{"compound": "Hg3TeS2", "space_group": "C2", "method": "PBEsol", "remark": "without LO-TO splitting", "highest Γ-point phonon frequency [1/cm]": 322}
{"compound": "Ga4Al2N3P3", "space_group": "P3m1", "method": "PBEsol", "second-order elastic constant C44 [GPa]": 53.43, "Hill-averaged Poisson ratio": 0.274, "empirically estimated Vickers hardness [GPa]": 9.384, "polycrystalline P-wave velocity [km/s]": 6.829, "polycrystalline transverse sound velocity [km/s]": 3.812, "elastic Debye temperature θ_D [K]": 510.8}
{"compound": "Sr3CaLi2", "space_group": "P4/mmm", "system": "on the lattice of Sr3CaZn2", "method": "r2SCAN", "ρλ along the c-axis [10⁻¹⁶ Ω m²]": 17.15}
{"compound": "hexagonal WN (tungsten mononitride)", "space_group": "P6̄2m", "method": "PBEsol", "atomic volume [Å^3/atom]": 10.7, "experiment": "WN (P-6m2): volume 10.23 Å³/atom (diffraction)"}
{"compound": "CdMgSe2", "space_group": "P4/mmm", "method": "LDA", "lowest optical phonon frequency at Γ (imaginary shown as negative) [1/cm]": 50.60}
{"compound": "PdNiGe", "space_group": "P4/nmm", "system": "-0.75% biaxial strain in the (110) plane", "method": "r2SCAN", "lowest optical phonon frequency at Γ (imaginary shown as negative) [1/cm]": 98.20}
{"compound": "triclinic Sr₂Ga₂Si₂PN₅", "space_group": "P1", "method": "MACE-MPA-0+D3(BJ) (machine-learned potential)", "formation energy per atom [eV/atom]": -0.87}
{"compound": "Y3IrNi2", "space_group": "P4/mmm", "method": "optB86b-vdW", "remark": "doubtful", "average DOS within approximately ±0.2 eV of the Fermi level [states/eV per atom]": 0.599}
{"compound": "TaNbRh4Al6", "space_group": "I4/mmm", "method": "r2SCAN", "atomic volume [Å^3/atom]": 14.3}
{"compound": "scheelite-type scandium vanadate", "system": "-2% equibiaxial strain in (110)", "method": "PBEsol", "remark": "without LO-TO splitting", "highest Γ-point phonon frequency [1/cm]": 845, "experiment": "unstrained ScVO4 (I41/a): highest zone-centre phonon 826.1 cm⁻¹ (powder, Raman)"}
{"compound": "LaY2NC2", "space_group": "P-3m1", "system": "+1% biaxial strain in the (0001) plane", "method": "r2SCAN", "length of lattice vector a [Å]": 3.645, "c [Å]": 9.044, "crystallographic density D_x [g/cc]": 5.661, "⟨d_NN⟩ [Å]": 2.563, "shortest bond length from Y to its first coordination sphere [Å]": 2.512, "distance from Y to its farthest first-shell neighbor [Å]": 2.582}
{"compound": "monoclinic Ge₂S₃Se", "space_group": "Pm", "method": "HSE06", "remark": "doubtful", "CBM effective mass [m₀]": 0.42}